HSE06 run on BaGe7P12 (R-3, rhombohedral), Sb-for-Ge substitution (SbGe) (6-fold site), substitution level 1/14 finished: calculated largest energy gap near the Fermi level = 1.200 eV, calculated E_gap (HOMO-LUMO) = 0.000 eV; vs experiment: undoped BaGe7P12 (R-3): band gap = 1.6 eV (powder, diffuse reflectance)
HSE06 run on MoPbO4 (I41md, tetragonal) finished: calculated energy band gap = 2.03 eV
HSE06 run on (11-20)-oriented ordered Mg0.25Zn0.75Te surface (P3m1, trigonal), 8.7 Å thick film finished: conduction band minimum below the vacuum level = 3.00 eV
HSE06 run on Sr2Zn3Ga5 (P-4m2, tetragonal), neutral Zn vacancy (VZn) (5-fold site), 30-atom supercell, elemental reference states (remark: doubtful: it includes the strain energy of another functional's geometry) finished: formation enthalpy = 1.15 eV
TM run on murdochite-type Mg6MnO8 (remark: doubtful: it includes the strain energy of another functional's geometry) finished: formation enthalpy = -2.68 eV/atom
HSE06 run on Mg2CuInS4 (I-42m, tetragonal), Bi-for-S substitution (BiS), substitution level 1/16 finished: calculated largest energy gap near the Fermi level = 0.657 eV, calculated E_gap (HOMO-LUMO) = 0.000 eV, net magnetic moment of the simulation cell (spin only) = 1 Bohr magnetons, maximum site-projected spin moment = 0.328 Bohr magnetons
HSE06 run on BeAg2SiTe3Se (P1) finished: energy at which optical absorption first reaches 10 per micrometre = 2.678 eV, reflectance at 589 nm = 25.90 %, refractive index at a wavelength of 589 nm = 3.073, extinction coefficient at 589 nm = 0.011, refractive index at a wavelength of 193 nm = 2.048, extinction coefficient at 193 nm = 1.988
LAK run on ordered AuInTe1.75Se0.25 (Cm, monoclinic) (remark: doubtful: it includes the strain energy of another functional's geometry) finished: energy of mixing ΔE_mix (reference states: AuInTe2 and AuInSe2, both in space group I-42m) = 2.985 meV/atom
HSE06 run on LaIrSiN (P4/nmm, tetragonal), C-for-N substitution (CN), substitution level 1/8 finished: mean density of states in a window of roughly ±0.4 eV centred on E_F = 0.222 states/eV per atom
DD-PBE0 run on chalcopyrite copper gallium selenide, S-for-Se substitution (SSe), substitution level 1/16 finished: calculated largest energy gap near the Fermi level = 0.942 eV, calculated E_gap (HOMO-LUMO) = 0.942 eV; vs experiment: undoped CuGaSe2 (chalcopyrite, I-42d): band gap = 1.68 eV (300 K)
PBEsol run on SnGe2 (C2/m) finished: mean density of states in a window of roughly ±0.2 eV centred on E_F = 0.053 states/eV per atom
PBEsol+DMFT run on Ir2RhCoAl4 (R-3m, rhombohedral), Ge-for-Al substitution (GeAl) (next to 6 Al, 3 Co, 4 Ir and 1 Rh), substitution level 1/16 finished: largest long-lived d-shell local moment in the paramagnetic state = 0.452 Bohr magnetons, largest instantaneous d-electron local moment = 1.386 Bohr magnetons
OFR2 run on Co3AuN (Pm-3m, cubic) finished: calculated energy band gap = 0.00 eV
HISS run on (11-20)-oriented TlCdInBr6 surface (P312, trigonal), 14.0 Å thick film finished: E_vac − E_VBM = 8.14 eV
SevenNet-0 (machine-learned potential) run on MgSnSb (P1, triclinic), neutral Sn vacancy (VSn) (site 2 of 2), 24-atom supercell, elemental reference states (remark: doubtful) finished: formation enthalpy = 1.07 eV
PBEsol run on Ta2PtGe2 (C2/m) finished: S-wave velocity of the polycrystalline material = 1.709 km s⁻¹, Debye temperature derived from elastic moduli = 227.1 K